According to HSE, H1 N1 O1 Si1 (Cc) has an average volume per atom of 11 Å³ per atom. At the r²SCAN level, Ba3 Er4 O9 (P3) shows an average volume per atom of 17 Å³ per atom. In the lab, Ba3 Er4 O9 (R3) shows a volume of 16.76 Å³/atom (diffraction). According to r2SCAN+U+rVV10, Mn1 Na1 O2 (Pmmn) has an average volume per atom of 11 Å³ per atom. In experiments on Mn1 Na1 O2 (Pmmn), the volume is 10.84 Å³/atom (diffraction). At the r2SCAN+D4 level, C5H2NBrCl4 (P1) shows an average volume per atom of 19 Å³ per atom. At the r2SCAN+rVV10 level, half-Heusler NaZnAs shows an average volume per atom of 19 Å³ per atom. At the HSE level, NaBiW2O8 (P-1) shows an average volume per atom of 14 Å³ per atom. At the r²SCAN level, orthorhombic BeSiN2 shows an average volume per atom of 8 Å³ per atom. Experiment gives it a volume of 8.36 Å³/atom (diffraction). At the r2SCAN+rVV10 level, Cl6 Cs1 Cu2 Rb1 (P2/c) shows an average volume per atom of 26 Å³ per atom.